Calculated properties

| crystal | space group | case | method | remark | result | measured |
|---|---|---|---|---|---|---|
| ScTh$_3$P$_2$O$_3$N | Imm2 | - | r2SCAN meta-GGA | - | formation enthalpy -2.8 eV per atom | - |
| SrMn2PtTe6 | P-3m1 | - | r2SCAN meta-GGA | - | formation enthalpy -0.7 eV per atom | - |
| Zr(CN2)2 | Pnnm | - | r²SCAN+rVV10 | - | ρ 2.79 g/cc; formation energy with respect to competing phases 117 meV per atom; crystal binding energy relative to isolated atoms 6.36 eV per atom | - |
| NbCrCo$_2$ | P4/mmm | - | r2SCAN meta-GGA | - | formation enthalpy 0.0 eV per atom | - |
| La$_2$CuTiO$_6$ | P2$_1$/m | - | HSE06 hybrid DFT | - | computed band gap 3.1 eV | - |
| Y$_8$MnFe$_4$Sc$_3$O$_{24}$ | Cc | - | r2SCAN meta-GGA | - | stabilization energy of the best altermagnetic state over the best non-altermagnetic state 7.7 meV per magnetic atom; avg. altermagnetic splitting ΔE$_{avg}$ 0.143 eV; largest altermagnetic splitting between spin-up and spin-down bands 0.47 eV | - |
| TiGe2N4 | I-42d | - | r2SCAN meta-GGA | - | net spin moment 0.0 μB per atom | - |
| MnInAl$_2$ | P4/nmm | - | r2SCAN meta-GGA | - | ρ 5.37 g/cc; formation energy with respect to competing phases 23 meV per atom; crystal binding energy relative to isolated atoms 3.38 eV per atom; DOS at the Fermi level 0.36 per eV per atom | - |
| NiTi2V2N3 | P21/m | - | PET-OMat, harmonic, on a structure that the potential relaxed and DFT didn't | - | lowest zone-center optical phonon frequency (MLIP, imaginary shown as negative) 27 cm⁻¹; highest Γ-point phonon frequency without LO-TO splitting (machine-learning potential) 754 cm⁻¹; MLIP-predicted frequency of the softest cell-doubling mode (negative for an unstable mode) 13 cm⁻¹; frequency of the most unstable phonon mode with a machine-learned interatomic potential (negative, or 0 if all modes are stable) 0 cm⁻¹; highest phonon frequency from a machine-learned interatomic potential 754 cm⁻¹; average phonon frequency from a machine-learning interatomic potential 339 cm⁻¹ | - |
| Cu2TaO4 | P-1 | - | r²SCAN+rVV10 | - | maximum local magnetic moment 0.61 Bohr magnetons; μ$_{0M}$ 0.00 T; lowest energy among non-FM spin configurations, referenced to FM -16 meV per magnetic atom | - |
| Cu$_4$PtO$_5$ | C2/m | - | r²SCAN+U+rVV10 | - | bulk modulus 151 GPa | - |
| Ba$_2$CaMnSe$_4$ | Cmc2$_1$ | - | r2SCAN meta-GGA | - | net spin moment 0.0 μB per atom | - |
| ZrGa$_2$ | Imma | NSP calculation | r2SCAN meta-GGA | - | ρ 7.33 g/cc; crystal binding energy relative to isolated atoms 4.43 eV per atom; DOS at the Fermi level 0.149 per eV per atom | - |
| Lu$_2$BeO$_4$ | I4/mmm | - | r2SCAN meta-GGA | - | formation enthalpy -3.4 eV per atom | - |
| LaMg$_2$TaO$_6$ | P2$_1$ | - | r2SCAN meta-GGA | - | formation enthalpy -3.2 eV per atom | - |
| AlNO4 | Cm | - | r²SCAN+rVV10 | - | volume 11 Å3/atom | - |
| SrZnSn | P6$_3$/mmc | - | r2SCAN meta-GGA | - | G 34 GPa; Young's modulus of elasticity 80 GPa | - |
| GaP$_3$N$_6$ | P2$_1$/c | - | r²SCAN+rVV10 | - | ρ 3.86 g/cc; formation energy with respect to competing phases 62 meV per atom; crystal binding energy relative to isolated atoms 4.70 eV per atom | - |
| LaSn3Si3 | P-3 | - | r2SCAN meta-GGA | - | formation enthalpy -0.3 eV per atom | - |
| CaFe2O4-type BaGd$_2$O$_4$ | - | - | r2SCAN meta-GGA | - | maximum local magnetic moment 6.85 Bohr magnetons; μ$_{0M}$ 0.00 T; lowest energy among non-FM spin configurations, referenced to FM -3 meV per magnetic atom | - |
| Al$_4$GeC$_2$ | R-3m | - | r2SCAN meta-GGA | - | net spin moment 0.0 μB per atom | - |
| AgGa$_4$P$_3$Se$_2$ | Cmc2$_1$ | - | r²SCAN+rVV10 | - | ρ 4.87 g/cc; formation energy with respect to competing phases 24 meV per atom; crystal binding energy relative to isolated atoms 3.62 eV per atom | - |
| Nb$_2$SiO$_5$ | C2/c | - | r2SCAN meta-GGA | - | maximum local magnetic moment 0.35 Bohr magnetons; μ$_{0M}$ 0.00 T; lowest energy among non-FM spin configurations, referenced to FM -13 meV per magnetic atom | - |
| Fe$_5$Pd | P4/mmm | - | r2SCAN meta-GGA | the magnetic order is undecided | net spin moment 2.3 μB per atom | - |
| FeSc$_2$AlO$_6$ | P-6m2 | - | r²SCAN+U | - | net spin moment 0.0 μB per atom | - |
| CaCu$_3$O$_4$ | Pm-3n | - | HSE06 hybrid DFT | - | computed direct band gap 2.77 eV; ρ 5.69 g/cc; formation energy with respect to competing phases 7 meV per atom | - |
| Nb$_2$S$_3$ | P2$_1$/m | - | r2SCAN meta-GGA | - | bulk modulus 88 GPa | - |
| cobalt pyroarsenate | P-31m | - | r²SCAN+U | - | volume 14 Å3/atom | Co2As2O7 (P-1): volume 11.81 Å³/atom (295 K, diffraction) |
| MgMnTe$_2$ | P3m1 | - | HSE06 hybrid DFT | - | computed direct band gap 2.86 eV | - |
| V3SiC2 | P63/mmc | - | r2SCAN meta-GGA | - | volume 10 Å3/atom | - |
| Sn3Ge5 | Aem2 | - | r2SCAN meta-GGA | - | volume 27 Å3/atom | - |
| Ba$_4$TiAs$_4$ | P-43n | - | HSEsol | - | volume 33 Å3/atom | volume 33.94 Å³/atom (diffraction) |